DFT results

Formula; Symmetry; Functional; Result; expt.
triclinic NbK2Si6O15; P-1; r2SCAN; μ_0M_s 0.035 T; -
CsCeSn2Cl8; P-1; r²SCAN+U; μ_0M_s 0.028 T; -
trigonal PdRhBa6; P-31c; r2SCAN; "μ_0M_s 0.015 T; spin polarization at the Fermi level -2 %"; -
orthorhombic Ag2Y3Si3; Cmcm; r2SCAN; "μ_0M_s 0.067 T; spin polarization at the Fermi level 21 %"; -
tetragonal MgSc2Ca; P4mm; r2SCAN; "μ_0M_s 0.13 T; spin polarization at the Fermi level -19 %"; -
trigonal Cd2AgRb3F9; P-3m1; r2SCAN; "μ_0M_s 0.046 T; spin polarization at the Fermi level -100 %"; -
triclinic Na2Ni(C5O5)2·6H2O; P-1; r²SCAN+U+rVV10; μ_0M_s 0.058 T; -
rhombohedral discandium carbide; R-3m; r2SCAN; "μ_0M_s 0.037 T; spin polarization at the Fermi level -37 %"; -
cubic GaMnCrTa; F-43m; r2SCAN; "μ_0M_s 0.64 T; spin polarization at the Fermi level -62 %"; -
BaCa2; C2/m; r2SCAN; "μ_0M_s 0.007 T; spin polarization at the Fermi level -7 %"; -
Ca4Al3CrSiBO14; P1; r²SCAN+U; μ_0M_s 0.080 T; -
La2NiInO6; P21/c; r²SCAN+U; μ_0M_s 0.091 T; -
tetragonal Co3Mn; I4/mmm; r2SCAN; "μ_0M_s 2.29 T; spin polarization at the Fermi level -64 %"; Co0.75Mn0.25 (alloy, Fm-3m): saturation moment per atom 0.5 μB (magnetisation)
AgRu3O12; R3c; r2SCAN; μ_0M_s 0.034 T; -
monoclinic Ag2Sr8N; C2/m; r²SCAN+rVV10; "μ_0M_s 0.023 T; spin polarization at the Fermi level -2 %"; -
orthorhombic UAuBa2S5; Cmc21; r²SCAN+rVV10; "μ_0M_s 0.068 T; spin polarization at the Fermi level 55 %"; -
monoclinic NpCs3Cl6; C2/m; r²SCAN+U; μ_0M_s 0.11 T; -
tetragonal Rh4Ni2Sc2C; I4/mmm; r2SCAN; "μ_0M_s 0.13 T; spin polarization at the Fermi level -57 %"; -
monoclinic AgCo3H2P3O12; C2/c; r²SCAN+U; μ_0M_s 0.16 T; -
triclinic FeNi3Ac4O12; P-1; r²SCAN+U; "μ_0M_s 0.39 T; spin polarization at the Fermi level 100 %"; -
orthorhombic Mn3MoV2B4; Amm2; r2SCAN; "μ_0M_s 0.72 T; spin polarization at the Fermi level 33 %"; -
MnN2F4; C2/m; r²SCAN+U+rVV10; μ_0M_s 0.36 T; -
cubic AlFeRh2; Fm-3m; r2SCAN; "μ_0M_s 0.99 T; spin polarization at the Fermi level -77 %"; -
orthorhombic Au6TiHf; Pmm2; r2SCAN; "μ_0M_s 0.033 T; spin polarization at the Fermi level -10 %"; -